Simulation summary

rhombohedral Li<sub>3</sub>Ni<sub>4</sub>PtGa<sub>2</sub> (R-3m) by r²SCAN → mean atomic volume 11.5 A^3/atom
AgFeS2 (P-4m2) by r2SCAN+rVV10 → mean atomic volume 20.5 A^3/atom [measured: AgFeS2 (I-42d): volume = 20.04 Å³/atom (diffraction)]
tetragonal CaYbS<sub>2</sub> (P4/mmm) by r²SCAN → mean atomic volume 22.4 A^3/atom
triclinic (S<sub>2</sub>IF<sub>2</sub>)(BF<sub>4</sub>) (P1) by r2SCAN+D3 → mean atomic volume 19.0 A^3/atom
tetragonal SiOBr<sub>2</sub> (I-4) by r²SCAN → mean atomic volume 31.4 A^3/atom
orthorhombic CuAuI<sub>2</sub> (Cmme) by r2SCAN+rVV10 → mean atomic volume 29.0 A^3/atom
Th2CoNi (Amm2) by r²SCAN → mean atomic volume 21.1 A^3/atom
tetragonal Pt<sub>8</sub>Si<sub>3</sub> (I4/mmm) by r²SCAN → mean atomic volume 15.9 A^3/atom
Cr3MoS6 (R-3) by r²SCAN → mean atomic volume 17.7 A^3/atom
orthorhombic Rb<sub>2</sub>Pt<sub>3</sub>Pb<sub>4</sub> (Fmmm), non-spin-polarized by r2SCAN+rVV10 → mean atomic volume 26.6 A^3/atom
CsZn3ScTe5 (R3m) by r²SCAN → mean atomic volume 31.7 A^3/atom
Sr2GaTaO6 (R-3) by r²SCAN → mean atomic volume 12.3 A^3/atom [measured: Sr2GaTaO6 (I4/m): volume = 12.27 Å³/atom (298 K, diffraction)]
orthorhombic ZrTc<sub>2</sub>Si (Pnma), non-spin-polarized by r²SCAN → mean atomic volume 15.7 A^3/atom
hexagonal LiNiN (P-6m2) by PBEsol → mean atomic volume 12.4 A^3/atom
beta-Pb<sub>3</sub>(PO<sub>4</sub>)<sub>2</sub> (R-3m) by r²SCAN → mean atomic volume 13.6 A^3/atom [measured: Pb3(PO4)2 (C2/c): volume = 15.05 Å³/atom (diffraction)]
hexagonal ReCo<sub>3</sub>B<sub>2</sub> (P6/mmm) by PBE → mean atomic volume 9.5 A^3/atom